PET-OMat-S (machine-learned potential) run on Ba2Si in Fm-3m finished: formation enthalpy = -0.27 eV/atom; vs experiment: Ba2Si (Pnma): formation enthalpy -107 kJ/mol, or -0.371 eV/atom (powder, Knudsen effusion vapour pressures)
GGA-PBEsol run on Fe2Co in Fmmm, (010) surface, 9.9 Å film finished: surface formation energy = 2.74 J/m2
GGA-PBEsol run on MoSi2-type Hf2Cu in I4/mmm, no. 139, (001)-oriented surface, 22.0 Å film finished: workfunction = 4.02 eV
PBE+D3(BJ) run on monoclinic Ba2SrPbF4Cl2I2 in Pm, no. 6 (remark: doubtful) finished: hole eff. mass (directional harmonic avg.) = 1.277 mₑ